Simulation summary

At the GW (G0W0@LDA) level, zinc blende BeSe [F4̄3m] (-1.2% uniaxial strain along [111]) shows a theoretical smallest direct gap of 5.526 eV. In the lab, unstrained BeSe (zincblende, F-43m) shows a smallest direct gap of 5.5 eV (direct gap at zone centre). At the GFN1-xTB (tight binding) level, gamma-CuI [F4̄3m] (-2.25% biaxial strain in the (111) plane, other dimensions held) shows a theoretical smallest direct gap of 2.729 eV. Measurements on unstrained CuI (F-43m) find a band gap of 3.0 eV. According to GW (G0W0@PBE), ScAlB2N4 [P3m1] has a theoretical smallest direct gap of 3.143 eV. At the r²SCAN level, ScIn₂AlO₆ [R3] shows a theoretical smallest direct gap of 3.640 eV. According to r²SCAN, BaCl2 [Fm-3m] (on the lattice of SrCl2) has a theoretical smallest direct gap of 6.084 eV. At the PBE+rVV10L level, BiNbO4 [P2/m] (on the lattice of BiVO4) shows a theoretical smallest direct gap of 0.947 eV. Measurements on BiNbO4 (P-1) find an optical gap of 3.36 eV (at an unstated temperature, by diffuse reflectance, on a polycrystal). According to HSE06@PBE, AlGaS₃ [R3c] has a theoretical smallest direct gap of 2.386 eV. At the r²SCAN level, YCuOS [Pmm2] shows a theoretical smallest direct gap of 0.591 eV. According to GW (G0W0@PBE), ScAl₃O₆ [R3] (-1.5% biaxial strain in the (0001) plane) has a theoretical smallest direct gap of 8.429 eV. According to GW (G0W0@PBE), LaTaO₄ [I4̄m2] has a theoretical smallest direct gap of 4.431 eV. At the PBE level, BeCdSi₂P₄ [I4̄] (at 12 GPa) shows a theoretical smallest direct gap of 1.271 eV. According to HSE03, AgCuAl₂S₄ [I4̄] has a theoretical smallest direct gap of 2.813 eV. According to r2SCAN+D3(BJ), InGaSSe [R3m] (+3% uniaxial strain along [11-20]) has a theoretical smallest direct gap of 1.036 eV. According to MS2, a two-dimensional structure of ordered MoSe₁.₅S₀.₅ has a theoretical smallest direct gap of 1.481 eV. According to HSE06@PBE, HfZrSnS6 [P3m1] (+2% biaxial strain in the (0001) plane, other dimensions held) has a theoretical smallest direct gap of 2.603 eV. According to PBE0, ordered Sn₀.₅Ge₀.₅Te [R3̄m] (+1.2% biaxial strain in the (0001) plane) has a theoretical smallest direct gap of 1.071 eV.